We ran PBE on tetragonal ScNb9 [#123] and found that its D_calc is 7.83 g/cm^3, its formation energy with respect to competing phases is 54 meV per atom, its E_coh per atom is 6.65 eV/atom and its D(E_F) is 1.47 per eV per atom.
We ran PBE on PdBi [P63/mmc] and found that its volume per atom is 23.3 A^3/atom. In experiments on it, the volume is 22.04 Å³/atom (diffraction).
We ran r²SCAN on a monoclinic HfZr2(4 0 1) slab [#12] and found that its surface energy σ is 1.92 J m⁻².
We ran G0W0 with the Wannier-Mott model (from r2SCAN) on BeTe [P63mc] and found that its lowest G₀W₀-BSE excitation energy at Q = 0 is 4.18 eV.
We ran r²SCAN on hexagonal AcSBr [#186] and found that its D_calc is 5.47 g/cm^3, its formation energy with respect to competing phases is 31 meV per atom and its E_coh per atom is 5.07 eV/atom.
When a rhombohedral Ta3Mo2C4(10-17) slab [#166] is calculated with r2SCAN+rVV10, the electron work function is 3.72 eV.
We ran HSE06 on Na2HgCl4 [Pbam] and found that its calculated minimum vertical gap between the valence and conduction bands is 3.66 eV.
We ran r²SCAN on SrCuSF [P4/nmm] and found that its E_form is -2.31 eV/atom.
When a cubic Ca2PdPt(1 1 0) slab [#225] is calculated with r²SCAN, the surface energy σ is 0.86 J m⁻².
When beta-brass (CuZn) [#221] is calculated with r²SCAN, the D_calc is 8.61 g/cm^3, the formation energy with respect to competing phases is 2 meV per atom, the E_coh per atom is 2.79 eV/atom and the D(E_F) is 0.23 per eV per atom. Experiment gives it a density of 8.32 g/cm³ (zhanghengite, calculated from X-ray cell).
When a chalcopyrite copper aluminum sulfide(1 0 1) slab is calculated with r²SCAN, the electron affinity calculated with the slab's functional is 3.33 eV and the ionisation potential (IP) with the slab's exchange-correlation functional is 5.58 eV.
We ran r2SCAN+rVV10 on hexagonal ThIr3Sn2 [#191] and found that its volume per atom is 19.7 A^3/atom.